DFT results

Compound & Space group & Case & Theory & Remark & Result & observed \\
\hline
Ag1 Hf1 & #129 & - & DFT (LDA) & - & density of states within about 0.2 eV of the Fermi level 0.538 states/eV per atom; mean Fermi velocity 4.923 10⁵ m/s & - \\
As3 O14 P1 Si2 & #1 & - & DFT (PBE) & - & calculated band gap 2.83 eV & - \\
Au1 Pd1 & #221 & lattice parameters set to PdCu values & DFT (PBEsol) & - & calculated band gap 0.00 eV & - \\
ordered Mg$_{0.5}$Cd$_{0.5}$Ga$_2$O$_4$ & #216 & +2% isotropic strain within the (001) plane & DFT (LDA) & - & energy relative to the unstrained cell 4.541 meV/atom; mean in-plane stress, positive in tension 3.301 GPa & - \\
ordered Ba$_{0.5}$Ca$_{0.5}$Si$_2$ & #10 & - & optB88-vdW & doubtful: it includes the strain energy of another functional's geometry & energy of formation -0.38 eV per atom & - \\
Ge1 Ni1 Pt3 Si3 & #6 & - & MACE-MPA-0 (machine-learned potential) & - & energy of formation -0.60 eV per atom & - \\
InGaScAlSe6 & R3 & - & DFT (PBE) & - & mean electron mass 0.28 electron masses & - \\
Co1 Pd1 Pt2 Si4 & #6 & - & PET-OMat-S (machine-learned potential) & without LO-TO splitting & top optical phonon 434 cm⁻¹ & - \\
Al1 O3 Sc1 & #148 & R3 ordering, 64% unlike pairs & DFT (PBE) & - & calculated band gap 4.36 eV & - \\
Nb1 O8 Ti2 Y1 & #82 & - & DFT (PBE) & - & lowest optical phonon at the zone centre (negative if imaginary) 60.95 cm⁻¹ & - \\
Al3 As8 B5 & #6 & - & DFT (LDA) & - & volume 16.1 Å³ per atom & - \\
Fe1 Ge1 Nb4 & #124 & - & DFT (PBE) & - & lattice constant a 6.227 Å; lattice constant c 5.169 Å & - \\
O4 Sb1 V1 & #65 & lattice parameters set to SbNbO$_4$ values & revPBE & - & density of states within about 0.2 eV of the Fermi level 0.571 states/eV per atom; spin polarisation near the Fermi level 66.77 %; largest spin moment on one atom 1.343 μB & - \\
Hf6C5 & C2/m & +2.4% biaxial strain in the (001) plane, other dimensions held & DFT (LDA) & - & density of states within about 0.4 eV of the Fermi level 0.243 states/eV per atom; energy relative to the unstrained cell 24.98 meV/atom; mean in-plane stress, positive in tension 11.99 GPa & - \\
anatase-type ZrO$_2$ & - & - & PET-OMAD-S (machine-learned potential) & - & volume 14.2 Å³ per atom & ZrO2 (P21/c): volume = 11.73 Å³/atom (298 K, diffraction) \\
ordered CuIn$_{0.5}$Al$_{0.5}$O$_2$ & #164 & - & DFT (PBEsol) & - & mean electron mass 0.53 electron masses & - \\